Task: estimate the r2SCAN result for a sheet of Nb2CS2 (remark: doubtful).
Answer: electronic DOS in a window of about ±0.4 eV centered on the Fermi energy 0.257 states/eV per atom

Task: estimate the PBEsol result for the Hf3C2N(001) surface [I4/mmm] (13.7 Å slab).
Answer: surface energy per unit area 2.0 J m⁻²

Task: estimate the AM05 result for the rutile molybdenum(IV) oxide(100) surface [P4_2/mnm] (11.7 Å slab).
Answer: WF 4.6 eV
In experiments on MoO2 (P21/c), the work function is 5.9 eV (photoemission spectroscopy).

Task: estimate the r2SCAN result for the B1 lead monotelluride(001) surface (16.1 Å slab) (remark: doubtful: it includes the strain energy of another functional's geometry).
Answer: surface energy per unit area 0.2 J m⁻²

Task: estimate the PBEsol result for a (111) film of Au (about 12 Å thick).
Answer: unit-cell edge length a 2.902 Å

Q: What does RPBE give for the tantalum monophosphide(11-20) surface [P-6m2] (13.1 Å slab) (remark: doubtful: it includes the strain energy of another functional's geometry)?
A: The surface energy per unit area is 2.4 J m⁻².

Task: estimate the MACE-MPA-0 (machine-learned potential) result for PdNi [R-3m].
Answer: average volume per atom 13 Å3/atom

Task: estimate the PBEsol result for Al at the Si position in ordered Ta3Ge0.5Si0.5 [Pm-3] (substitution level 1/4).
Answer: substitution energy 0.7 eV

Task: estimate the PBE result for L12 Ni3Mn.
Answer: electronic DOS in a window of about ±0.2 eV centered on the Fermi energy 1.056 states/eV per atom, avg. Fermi velocity vF 2.533 10⁵ m/s, near-EF spin polarization 9.05 % and largest atomic spin magnetic moment 3.107 Bohr magnetons
In the lab, it shows an ordered moment of 3.5 μB (for Mn, neutron diffraction).

Q: What does r²SCAN+rVV10 give for a film with its surfaces parallel to the (010) planes of calcium magnesium silicide (thickness ≈ 9 Å, Li substituted for the outermost Mg)?
A: The calculated E_gap is 0.0 eV.

Task: estimate the r2SCAN result for the ordered Si0.5Ge0.5C(100) surface [P-4m2] (4.7 Å film with H-terminated surfaces).
Answer: electron affinity 2.0 eV

Q: What does PBE+D3(BJ) give for BiSbTeSe2 [R3m]?
A: The electron effective mass is 0.18 mₑ.